Computed values

When Ag2CdZn3Ga2S8 (P1) is calculated with HSE06, the average volume per atom is 21 Å3/atom.
We ran MS1 on rhombohedral MoLa6O12 (No. 148) and found that its average volume per atom is 16 Å3/atom.
When tetragonal In5PtHf (No. 123) is calculated with HSE06, the average volume per atom is 22 Å3/atom.
We ran r2SCAN on rhombohedral Ti5Sc3N8 (No. 166) and found that its average volume per atom is 10 Å3/atom.
When tetragonal Al2CuPt2MnTi2 (No. 115) is calculated with MS1, the average volume per atom is 14 Å3/atom.
When rhombohedral Co3Fe2Ni2 (No. 160) is calculated with r2SCAN, the average volume per atom is 11 Å3/atom.
We ran LDA on tetragonal TaBaNO2 (No. 123) and found that its average volume per atom is 13 Å3/atom.
When orthorhombic Bi3Sn2Au6Sb (No. 38) (+1.6% uniaxial strain along [001]) is calculated with HSE06, the average volume per atom is 25 Å3/atom.
We ran MACE-MPA-0 (machine-learned potential) on MnGe2O5 (P-1) (remark: not the ground state) and found that its average volume per atom is 11 Å3/atom.
We ran vdW-DF2 on rhombohedral InPdCaGe (No. 160) and found that its average volume per atom is 26 Å3/atom.
When orthorhombic MnLiN (No. 31) is calculated with PBEsol, the average volume per atom is 9 Å3/atom.
We ran CHGNet 0.3.0 (machine-learned potential) on monoclinic HgCu2GeSeTe3 (No. 8) (-1.2% biaxial strain in the (001) plane) and found that its average volume per atom is 28 Å3/atom.
When monoclinic Sn8PdNiLa4 (No. 8) is calculated with r2SCAN, the average volume per atom is 27 Å3/atom.
We ran SevenNet-0 (machine-learned potential) on tetragonal InCs2F5 (No. 123) (-1.5% biaxial strain in the (001) plane) and found that its average volume per atom is 24 Å3/atom.
When cubic Cd4Te3Se (No. 215) (+0.8% biaxial strain in the (001) plane) is calculated with PBEsol, the average volume per atom is 32 Å3/atom.
We ran r2SCAN on In2Ga2STe5 (Cm) (+1.5% biaxial strain in the (100) plane) and found that its average volume per atom is 34 Å3/atom.
We ran PBEsol on cubic CaSiO3 perovskite (Pm-3m) (-3% uniaxial strain along [001]) and found that its average volume per atom is 9 Å3/atom. As measured, unstrained CaSiO3 (P-1) has a volume of 13.23 Å³/atom (diffraction).
We ran PET-OMat-S+D3(BJ) (machine-learned potential) on trigonal Cr2S3Se (No. 156) and found that its average volume per atom is 16 Å3/atom.
When Hf4NbCrN6 (Amm2) is calculated with PBEsol (remark: doubtful: two programs disagree under PBEsol), the average volume per atom is 11 Å3/atom.
When orthorhombic AuPt2Ni2Sc (No. 44) (+2.4% biaxial strain in the (001) plane) is calculated with PET-MAD-S 1.6 (machine-learned potential), the average volume per atom is 15 Å3/atom.
We ran GFN1-xTB (tight binding) on In3BP4 (Imm2) and found that its average volume per atom is 24 Å3/atom.
We ran PBEsol on monoclinic Co2Fe3 (No. 15) and found that its average volume per atom is 10 Å3/atom.
We ran r2SCAN on rhombohedral Al3GaTi2 (No. 166) and found that its average volume per atom is 16 Å3/atom.
When NbWRh6 (P-3m1) is calculated with PET-OMat-S (machine-learned potential), the average volume per atom is 15 Å3/atom.